First-principles data

With optB86b-vdW, we obtain for GaNi2IrB (P4/mmm) a formation energy of -0.18 eV per atom.

Calculations on Rh2LaP2 (I4/mmm) with PET-OMat-S (machine-learned potential) yield a formation energy of -1.09 eV per atom.

With SG4, we obtain for CaCd2ZnTe4 (R3m) (remark: doubtful: it includes the strain energy of another functional's geometry) a formation energy of -0.52 eV per atom.

Calculations on AlInCu2Ag2Ti2 (P-4m2) with PBEsol yield a formation energy of -0.12 eV per atom.

Calculations on SrPtGa3 (I4mm) with r2SCAN yield a formation energy of -0.74 eV per atom.

With rSCAN, we obtain for Al2Ga2N3As (Cm) (remark: doubtful: it includes the strain energy of another functional's geometry) a formation energy of -0.65 eV per atom.

Calculations on LiRuBr6 (R-3) with r2SCAN (remark: not the ground state) yield a formation energy of -0.75 eV per atom.

Calculations on Ag3Na3Sb2 (R-3m) with r2SCAN+rVV10 (remark: doubtful: it includes the strain energy of another functional's geometry) yield a formation energy of -0.30 eV per atom.

With HSE06, we obtain for Al3B2P5 (Imm2) a formation energy of -0.43 eV per atom.

Calculations on TiNbTa4C3 (P3m1) with r2SCAN+SOC yield a formation energy of -0.73 eV per atom.

Calculations on RuNO2F6 (Cmmm) with HSE06+D3(BJ) yield a formation energy of -1.32 eV per atom.

With MS1, we obtain for WTaCN (P-6m2) a formation energy of -0.41 eV per atom.

With PBEsol, we obtain for BaVF6 (R-3m) a formation energy of -3.32 eV per atom.

Calculations on MoWTaSi6 (Fmm2) with PET-MAD-S 1.6 (machine-learned potential) yield a formation energy of -0.37 eV per atom.

With LDA, we obtain for Pb2Nb2O7 (C2/m) (remark: doubtful: it includes the strain energy of another functional's geometry) a formation energy of -2.37 eV per atom.

Calculations on Zr2NiGe (P21/m) with N12 yield a formation energy of -0.77 eV per atom.

With r2SCAN, we obtain for InAl2GaP2Bi2 (Amm2) a formation energy of -0.19 eV per atom.

Calculations on OsTaLiGe (F-43m) with PET-OMat-S+D3(BJ) (machine-learned potential) yield a formation energy of -0.41 eV per atom.

With r2SCAN, we obtain for AuCsFr2F6 (Fm-3m) a formation energy of -2.17 eV per atom.

With optPBE-vdW, we obtain for ordered PbSe0.5Te0.5 (Pmm2) a formation energy of -0.49 eV per atom.

With PET-OMat-S (machine-learned potential), we obtain for Zn2Mg2Se3S (C2) a formation energy of -1.00 eV per atom.

With MS2, we obtain for HgMg3Se2Te2 (P3m1) (remark: doubtful: it includes the strain energy of another functional's geometry) a formation energy of -0.90 eV per atom.

Calculations on Ta2Al3 (P4/m) with HSE06 yield a formation energy of -0.31 eV per atom. When Ta2Al3 (phase not stated) is measured, the formation enthalpy is -94.6 kJ/mol (298 K, Knudsen effusion mass spectrometry).

With SevenNet-l3i5+D3(BJ) (machine-learned potential), we obtain for Hg4Se2STe (Amm2) a formation energy of -0.15 eV per atom.

Calculations on CoGeSTe (Cm) with BLYP (remark: doubtful: it includes the strain energy of another functional's geometry) yield a formation energy of 0.10 eV per atom.

Calculations on antifluorite Sr2Si with r2SCAN yield a formation energy of -0.46 eV per atom. As measured, Sr2Si (Pnma) has a formation enthalpy of -119.1 kJ/mol (powder, 298 K, Knudsen effusion mass spectrometry and weight loss).

With PBEsol, we obtain for ordered Mg0.75Zn0.25O (P-6m2) a formation energy of -2.43 eV per atom.

Calculations on AgCuCdGeSe2S2 (C2) with PBEsol yield a formation energy of -0.34 eV per atom.

Calculations on Zn2Ni3Mo (P4/mmm) with PBEsol yield a formation energy of -0.20 eV per atom.

With mBEEF, we obtain for BaBe2As2 (I4/mmm) a formation energy of -0.74 eV per atom.

Calculations on ZrSrP2O8 (P-3m1) with SCAN yield a formation energy of -3.13 eV per atom.

With AM05, we obtain for Li2TeF6 (P-31m) a formation energy of -2.44 eV per atom.